Calculated properties

PET-MAD-S 1.6 (machine-learned potential) run on Al1 C1 N1 Si1 (P3m1) finished: volume per atom = 10.4 Å³/atom
MACE-MPA-0 (machine-learned potential) run on cadmium sulfide (CdS) (R3m) finished: volume per atom = 26.3 Å³/atom; vs experiment: CdS (F-43m): volume 24.81 Å³/atom (diffraction)
PBEsol run on ordered GaP₀.₇₅As₀.₂₅ (P3m1) finished: volume per atom = 20.7 Å³/atom
PBEsol run on ordered Mg₀.₅Cd₀.₅CaO₂ (R3m) finished: volume per atom = 15.7 Å³/atom
LDA run on Al2 Cu1 Li1 Se4 (I-4) finished: volume per atom = 21.2 Å³/atom
r²SCAN run on Ga5P2As2Sb (R3m), at 6 GPa finished: volume per atom = 21.3 Å³/atom
PBEsol run on Ag1 Cu1 Hf1 Pt1 (I-4m2) finished: volume per atom = 15.7 Å³/atom
LDA run on Cr3 N1 (P6₃22) finished: volume per atom = 9.7 Å³/atom
r²SCAN run on BaSrLa2Se6 (Cm) finished: volume per atom = 36.8 Å³/atom
r²SCAN run on Br1 Na1 O6 Ra2 (Fm-3m), -1% biaxial strain in the (001) plane finished: volume per atom = 14.4 Å³/atom
HSE06 run on Mo2Ru4AgAl (R-3m), -3.6% uniaxial strain along [0001] finished: volume per atom = 14.0 Å³/atom
HSE12 run on δ-AuSn finished: volume per atom = 22.9 Å³/atom; vs experiment: volume 22.35 Å³/atom (diffraction)
PET-OMAD-S (machine-learned potential) run on ordered Sn₀.₃₇₅Si₀.₁₂₅Ge₀.₅ (Cm), at 1.5 GPa finished: volume per atom = 26.0 Å³/atom
r²SCAN+D3(BJ) run on Pt1 S2 Se2 Ti1 (P3m1), -1% uniaxial strain along [1-100] finished: volume per atom = 20.5 Å³/atom
OFR2 run on Mg1 Sc1 Zr2 (Pmm2) finished: volume per atom = 22.8 Å³/atom
MACE-MPA-0+D3(BJ) (machine-learned potential) run on CaH4O2Br2 (C2/m) finished: volume per atom = 18.8 Å³/atom
r²SCAN run on H6 Ir1 Mg1 Na1 (F-43m) finished: volume per atom = 8.8 Å³/atom
SevenNet-l3i5 (machine-learned potential) run on Ga1 La1 Rh1 (C2/m) (remark: doubtful: it relaxed to a cell whose proportions differ from the given one's by over 8%) finished: volume per atom = 21.4 Å³/atom
r²SCAN+SOC run on Au1 Ca4 Ga1 (P4/mmm) finished: volume per atom = 29.9 Å³/atom
HSE06 run on Hf4SnPN2 (P-6m2) finished: volume per atom = 15.6 Å³/atom
GAM run on C1 Nb1 V1 (P2₁/m) finished: volume per atom = 12.4 Å³/atom
PBEsol run on Cl2 Cs2 F4 S1 (I4/m) finished: volume per atom = 27.4 Å³/atom
AM05 run on cubic perovskite potassium tantalate finished: volume per atom = 12.6 Å³/atom; vs experiment: volume 12.69 Å³/atom (298 K, diffraction)
r²SCAN run on Be4 Hg1 S1 Se4 (R3m) finished: volume per atom = 18.7 Å³/atom
LDA run on hexagonal cadmium telluride finished: volume per atom = 33.6 Å³/atom; vs experiment: CdTe (F-43m): volume 34.01 Å³/atom (diffraction)
r²SCAN run on Ir2 V1 Zn1 (P4/mmm), +2% biaxial strain in the (001) plane finished: volume per atom = 13.9 Å³/atom
MS2 run on Be1 Na1 P1 (P-6m2) finished: volume per atom = 17.2 Å³/atom
rVV10 run on Bi4 Ge1 Te7 (P-3m1), -3% biaxial strain in the (0001) plane finished: volume per atom = 33.8 Å³/atom
r²SCAN run on Ga3 Ru1 Sr1 (I4mm) finished: volume per atom = 20.4 Å³/atom
PBEsol run on Ag1 Al4 Cu2 Ir1 (Cmm2) finished: volume per atom = 13.9 Å³/atom
PBEsol run on Mo2 Rh1 (Fd-3m) finished: volume per atom = 15.3 Å³/atom
PBEsol run on Al1 Zr4 (I4/m) finished: volume per atom = 20.9 Å³/atom